At the DFT-PBEsol level, Sn3Ge3Si4 [Cm] shows a theoretical occupied-unoccupied gap of 0.033 eV. At the SCAN level, the (100) surface of HfTiN2 [P4/nmm] (4.7 Å film) shows a N(E) within ~0.2 eV of E_F of 0.460 states/eV per atom. According to DFT-PBEsol, substitutional tantalum on the molybdenum site in MoCo₂ [#141] (-1.2% biaxial strain in the (001) plane, 1/8 doping) has a length of lattice vector a of 4.572 Å, a c lattice constant of 6.615 Å, an average bond length at the dopant site (16 nearest neighbors) of 2.749 Å and a relative change in volume per atom of 0.431 %. At the DFT-PBEsol level, the (11-20) surface of Zn5SSe2Te2 [R3m] (4.1 Å film) shows an ionization potential of 5.6 eV. At the PW91 level, PdAu [#221] shows an average volume per atom of 17 Å^3/atom. According to DFT-PBE, Si substituting for As (site 4 of 6) in In5AlAs6 [P1] (1 in 12) has an energy of substitution of 1.6 eV. At the DFT-PBE level, Bi substituting for Te (site 3 of 4) in WMoTe4 [P21/m] (1 in 16) shows a N(E) within ~0.4 eV of E_F of 0.364 states/eV per atom. According to DFT-PBEsol, substitutional sulfur on the selenium site in Cd₂SeTe [#156] (substitution level 1/9) has an energy of substitution of 0.0 eV. According to MS2, the (10-10) surface of Ag2F [P-3m1] (10.0 Å film) (remark: doubtful: it includes the strain energy of another functional's geometry) has a surface energy per unit area of 0.7 J m-2. At the rev-vdW-DF2 level, a neutral silicon monovacancy (site 2 of 3) in Ge₅Si₃ [#156] (supercell of 32 atoms) shows a cell spin magnetic moment of 0.001 Bohr magnetons and a highest spin moment of any atom of 0.000 Bohr magnetons. According to DFT-PBE, substitutional indium on the cadmium site (next to 3 S and 1 Se) in HgCd₂S₂Se [#156] (12.5% In-doped) has a length of lattice vector a of 4.291 Å, a c lattice constant of 10.53 Å, an average bond length at the dopant site (4 nearest neighbors) of 2.606 Å and a relative change in volume per atom of 1.343 %. According to PET-OMat-S (machine-learned potential), a neutral sulfur monovacancy in cubic Na₂S (Na-rich case, periodic cell with 48 atoms) has a formation energy E_f of 0.8 eV. Experimentally, AlNi (Pm-3m) has a volume of 11.96 Å³/atom (diffraction). At the MACE-MPA-0 (machine-learned potential) level, AlNi [#123] shows an average volume per atom of 12 Å^3/atom. According to SevenNet-0 (machine-learned potential), the (001) surface of anatase-type SnO2 [I41/amd] (15.6 Å film) has a surface energy per unit area of 1.3 J m-2. At the PBEsol+D3(BJ) level, In₂Al₅P₇ [#8] shows a theoretical width of the largest electronic gap close to E_F of 1.137 eV and a theoretical occupied-unoccupied gap of 1.137 eV. At the DFT-PBEsol level, the In₂PSb (112̄0) surface [#156] (thickness t = 6.6 Å) shows an ionization potential of 5.0 eV.